{"compound": "rock-salt YP", "space_group": "Fm-3m", "method": "DFT-PBE", "V/N [A^3/atom]": 22.7, "experiment": "volume = 22.69 Å³/atom (diffraction)"}
{"compound": "Tl2PbSnF6", "space_group": "P4/mmm", "method": "DFT-r2SCAN", "V/N [A^3/atom]": 21.0}
{"compound": "CaZrB4C4", "space_group": "P4/m", "method": "DFT-PBEsol", "V/N [A^3/atom]": 9.4}
{"compound": "GaAlAsBi", "space_group": "I212121", "method": "PET-OMAD-S (machine-learned potential)", "V/N [A^3/atom]": 26.9}
{"compound": "3R-La2Ni7", "system": "biaxially strained by +1% in the (0001) plane", "method": "DFT-PBEsol", "V/N [A^3/atom]": 14.5, "experiment": "unstrained La2Ni7 (P63/mmc): volume = 15.21 Å³/atom (diffraction)"}
{"compound": "zinc blende ZnTe", "system": "biaxially strained by +2.4% in the (001) plane", "method": "DFT-PBE", "V/N [A^3/atom]": 30.1, "experiment": "unstrained ZnTe (F-43m): volume = 28.22 Å³/atom (diffraction)"}
{"compound": "PtCu", "space_group": "R-3m", "method": "DFT-PBE", "V/N [A^3/atom]": 14.0}
{"compound": "CdRhGe3", "space_group": "I4mm", "method": "PET-OMat-S (machine-learned potential)", "V/N [A^3/atom]": 19.2}
{"compound": "Mn2AlSb", "space_group": "P21", "system": "biaxially strained by +0.8% in the (100) plane", "method": "PET-OMat-S (machine-learned potential)", "V/N [A^3/atom]": 15.7}
{"compound": "NbO2", "space_group": "I41/amd", "method": "DFT (LDA)", "V/N [A^3/atom]": 11.4, "experiment": "NbO2 (I41/a): volume = 11.68 Å³/atom (diffraction)"}
{"compound": "chalcopyrite CuTlSe2", "system": "biaxially strained by -1.5% in the (110) plane", "method": "PBE+D3(BJ)", "V/N [A^3/atom]": 25.4, "experiment": "unstrained CuTlSe2 (I-42d): volume = 24.81 Å³/atom (diffraction)"}
{"compound": "Mg2GeZnS4", "space_group": "P4mm", "method": "DFT-r2SCAN", "V/N [A^3/atom]": 17.8}